DFT results

compound & space group & system & measured & theory & result \\
\hline
zinc-blende ZnS & F-43m & - & electron mass = 0.3 m_e (zincblende, 298 K) & GLLB-SC & effective mass of electrons 0.20 m0 \\
MoSi2-type Al$_{2}$Os & - & - & - & r²SCAN+rVV10 & computed band gap E$_{g}$ 0.46 eV \\
AlAs$_{4}$Ga$_{2}$In & I$\bar{4}$2m & - & - & HSE06@PBE & computed smallest direct gap 1.232 eV \\
CdHgS2 & P3m1 & - & - & PET-OMAD-S (machine-learned potential) & E$_{form}$ -0.41 eV/atom \\
rocksalt SrTe & Fm$\bar{3}$m & - & bulk modulus = 39.5 GPa (powder) & GGA-PBEsol & bulk elastic modulus 36 GPa \\
Ge$_{2}$LaSi$_{2}$ & P$\bar{3}$m1 & - & - & GGA-PBEsol & density of states within about 0.2 eV of the Fermi energy 0.550 states/eV per atom; shear modulus (VRH average) 32.64 GPa; E$_{VRH}$ 85.57 GPa; C$_{11}$ 105.7 GPa; C$_{12}$ 72.87 GPa; C$_{13}$ 52.35 GPa \\
AgCu$_{2}$Sn & P$\bar{6}$m2 & - & - & GGA-PBE & density of states within about 0.2 eV of the Fermi energy 0.424 states/eV per atom; avg. Fermi velocity v$_{F}$ 9.246 10⁵ m/s \\
B$_{2}$GaN$_{2}$P & I$\bar{4}$m2 & at the lattice parameters of AlB$_{2}$N$_{2}$P & - & r²SCAN+rVV10 & computed band gap E$_{g}$ 1.05 eV \\